{"formula": "PdNi5", "sg": "#187", "xc": "revPBE", "DOS near EF (about ±0.2 eV) [states/eV per atom]": 2.068, "spin polarization around the Fermi energy [%]": -82.39, "highest spin magnetic moment among all atomic sites [μB]": 0.730}
{"formula": "MgZn2O3", "sg": "P3m1", "case": "-3% biaxial strain in the (10-10) plane", "xc": "rigid-ion Morse (force field)", "strain-induced change in total energy [meV/atom]": 8.837, "average of the two in-plane principal stresses (tension taken as positive) [GPa]": -3.867}
{"formula": "Al4P3As", "sg": "#8", "xc": "GGA-PBE", "remark": "doubtful", "average electron effective mass [mₑ]": 0.33}
{"formula": "LiCa2In", "sg": "Fm-3m", "xc": "GGA-PBEsol", "c44 [GPa]": 31.66, "isotropic Poisson ratio (VRH)": 0.214, "longitudinal wave speed cL in a polycrystal [km s⁻¹]": 4.400, "transverse elastic wave velocity in the polycrystal [km s⁻¹]": 2.654, "Debye temperature from elastic constants [K]": 288.7}
{"formula": "Na2Mn2Sb2O7", "sg": "#164", "xc": "PBE+U", "a-axis lattice constant [Å]": 5.964, "c [Å]": 7.879}
{"formula": "silicon(IV) selenide", "sg": "#14", "xc": "DFT-LDA", "volume [Å^3/atom]": 24.7, "expt.": "SiSe2 (Ibam): volume 28.28 Å³/atom (diffraction)"}
{"formula": "CdZnS2", "sg": "#115", "case": "(110) biaxial strain, ε = +0.5%", "xc": "Stillinger-Weber (force field)", "strain-induced change in total energy [meV/atom]": 0.360, "average of the two in-plane principal stresses (tension taken as positive) [GPa]": 0.524}
{"formula": "InPbSe2", "sg": "P4/mmm", "xc": "MACE-MPA-0 (machine-learned potential)", "incompressibility [GPa]": 46}
{"formula": "Ti2MoGeSi5", "sg": "Cm", "xc": "GGA-PBEsol", "formation energy from the elements [eV atom⁻¹]": -0.49}
{"formula": "rock-salt magnesium monosulfide", "sg": "#225", "case": "at a pressure of 2.5 GPa", "xc": "PBEsol+D3(BJ)-ATM", "static relative permittivity": 12.4, "expt.": "MgS (rock salt, Fm-3m) at ambient pressure: static permittivity 11"}
{"formula": "fcc elemental chromium", "xc": "TPSS", "volume [Å^3/atom]": 11.5, "expt.": "volume 12.46 Å³/atom (diffraction)"}
{"formula": "Fe2CoNi", "sg": "#123", "case": "+4.5% shear deformation between [001] and [100]", "xc": "GGA-PBEsol", "remark": "doubtful", "magnetization M [μ_B/atom]": 1.94}